Simulation summary

We ran DFT-r2SCAN on Cr6BiSbO12 [F-43m, no. 216] and found that its largest spin moment on one atom is 3.220 μB.
When Mn3NiLi2O8 [R-3m, no. 166] is calculated with DFT-r2SCAN, the largest spin moment on one atom is 2.940 μB. Measurements on LiNi0.5Mn1.5O4 (cation-ordered cubic spinel, P4332) find an ordered moment of 2.8 μB (for Mn, 5 K, neutron powder diffraction).
When Al5Cu5Ni2Zr [Imm2, no. 44] is calculated with DFT-PBE, the largest spin moment on one atom is 0.000 μB.
When Li8Cu3Cr2O10 [P1] is calculated with DFT-r2SCAN, the largest spin moment on one atom is 2.840 μB.
When FeAgK2F6 [Fm-3m, no. 225] is calculated with RPBE (remark: not the ground state), the largest spin moment on one atom is 4.095 μB.
We ran DFT-PBE on CdMnTe2 [Pmmm] and found that its largest spin moment on one atom is 4.211 μB.
We ran DFT-r2SCAN on Cs3MnNi2F9 [P63/mmc] and found that its largest spin moment on one atom is 4.590 μB.
When AlFeBi2O6 [Pmm2, no. 25] (under biaxial strain of -1% in the (001) plane) is calculated with DFT (LDA) (remark: not the ground state), the largest spin moment on one atom is 4.053 μB.
We ran LDA+U on H2NiO2 [C2/m] and found that its largest spin moment on one atom is 1.716 μB. Measurements on H2NiO2 (beta, brucite type, P-3m1) find an ordered moment of 2 μB (powder, for Ni, neutron diffraction).
We ran PBE+U on Mn2K3O2F7 [C2/c, no. 15] and found that its largest spin moment on one atom is 2.820 μB.
We ran WC on CoTi [Pm-3m, no. 221] (under an applied pressure of 12 GPa) (remark: doubtful) and found that its largest spin moment on one atom is 0.499 μB.
We ran DFT-r2SCAN on Re2MnBa4O12 [R-3m, no. 166] and found that its largest spin moment on one atom is 4.450 μB.
When Cs4K2Mn2O7 [P21/c] is calculated with DFT-r2SCAN, the largest spin moment on one atom is 2.780 μB.
We ran DFT-r2SCAN on vanadium monoselenide [Fm-3m, no. 225] (remark: not the ground state) and found that its largest spin moment on one atom is 2.672 μB.
When CdI2-type manganese iodide (under an applied pressure of 4 GPa) is calculated with DFT-r2SCAN (remark: not the ground state), the largest spin moment on one atom is 4.335 μB. Measurements on MnI2 (CdI2 type, P-3m1) at ambient pressure find an ordered moment of 4.6 μB (for Mn, helimagnetic phase).
We ran LDA+U on galaxite (manganese aluminum oxide) and found that its largest spin moment on one atom is 4.422 μB. Experiment gives it an ordered moment of 3.7 μB (spinel, for Mn, neutron diffraction).